## stannite InZn2CuS4 (No. 121)
HSE06+D3 results
net magnetic moment: 0.00 μB per atom

## Al2Ca3O6 (No. 166)
r²SCAN results
formation energy: -3.20 eV per atom
experiment: Al2Ca3O6 (Pa-3): formation enthalpy = -857.5 kcal/mol, or -3.38 eV/atom (298 K)

## In4PdMg (No. 140)
r²SCAN results
formation energy: -0.31 eV per atom

## CaPdIn2 (Cmcm), (010) surface
r²SCAN results
surface energy: 0.76 J/m²

## Y2Co15Ga2 (R-3m), (10-10) surface
r²SCAN results
work function: 4.05 eV

## InYN2 (No. 51)
r²SCAN results
net magnetic moment: 0.00 μB per atom

## BaNiF4 (Cmc21)
r2SCAN+U results
volume: 14.6 Å³ per atom
experiment: volume = 14.59 Å³/atom (296 K, diffraction)

## HfLaSbO6 (No. 149)
HSE results
calculated least direct gap: 5.27 eV

## RuNb5 (No. 65), (101) surface plane
r²SCAN results
surface energy: 2.67 J/m²

## MnCd4Te5 (No. 82)
r²SCAN results
density: 5.50 g/cm³
energy above competing phases: 2 meV/atom
cohesive energy: 2.46 eV/atom

## Pb3InZr5 (No. 193), (0001) surface plane
r²SCAN results
work function: 3.63 eV

## NiAs-type SnPt (No. 194)
r2SCAN+rVV10 results
volume: 20.1 Å³ per atom
experiment: volume = 19.91 Å³/atom (diffraction)

## Y2ZrN3 (I4/mmm), (001) surface
r²SCAN results
remark: on (001), N next to Y, H to N and Y
barrier to splitting adsorbed NH3 in r2SCAN: 0.64 eV
transition-state energy for splitting NH3 in r2SCAN: -0.136 eV

## CoFe6Ge (No. 166)
r²SCAN results
remark: 36% if the elements aren't told apart
share of the equilibrium shape on its main form of face: 24 %

## CdCuF4 (No. 140)
r²SCAN results
volume: 12.2 Å³ per atom
experiment: volume = 12.21 Å³/atom (293 K, diffraction)

## Sr16BeZn7P16 (P1)
r²SCAN results
net magnetic moment: 0.00 μB per atom

## Nb31SrN32 (No. 221)
r²SCAN results
net magnetic moment: 0.00 μB per atom

## Ti3Mg (No. 221)
r²SCAN results
volume: 18.2 Å³ per atom

## TlSnS3 (P-1)
r²SCAN results
bulk modulus: 21 GPa

## Cu3Ni4Hf2 (No. 12), (100) surface plane, spin polarisation off
r²SCAN results
surface energy: 2.10 J/m²

## InAg6Sr2 (No. 164), compare: mixture
RPBE results
volume in RPBE: 25.23 Å³ per atom
formation energy in RPBE: -0.233 eV per atom

## Cu15Ni2Y2 (No. 166)
r²SCAN results
calculated band gap: 0.00 eV

## HfIr2Si (No. 63)
r²SCAN results
volume: 15.3 Å³ per atom

## Pd4Se (P-421c), (112) surface
the study of adsorption in HSE06+D4 (starting from r2SCAN's structures) results
remark: on one of two sides that nearly tie
adsorption energy of OH by HSE06+D4: 0.25 eV
adsorption energy of O less that of OH by HSE06+D4: 1.39 eV

## PbNiB2O6 (No. 148), (10-17) surface plane
r²SCAN results
surface energy: 0.97 J/m²

## PtYSi (No. 62)
r²SCAN results
shear modulus: 69 GPa
Young's modulus: 178 GPa

## Ga3CuTa2 (No. 194), (10-11) surface plane
GGA-PBEsol results
surface energy: 2.00 J/m²

## Ba4H6O (No. 186), wavelength: 589
HSE06 with independent particles, at long wavelengths results
long-wave refractive index by independent particles on HSE06's bands: 1.86
long-wave birefringence by independent particles on HSE06's bands: 0.009

## sulvanite (VCu3S4), v_Cu (q = 0)
r²SCAN results
change of the net moment by a vacancy: 0.00 μB

## CdSrO2 (No. 62), carriers: electrons
HSE results
least vertical distance from the electrons' band to the next, near its edge, in HSE06, up to 5 eV: 1.49 eV

## PtCuLa4Ba2O10 (No. 65)
HSE results
volume: 15.4 Å³ per atom

## NaCuTe (P4/nmm), (001) surface
RPBE results
adsorption energy of CO by RPBE: -0.11 eV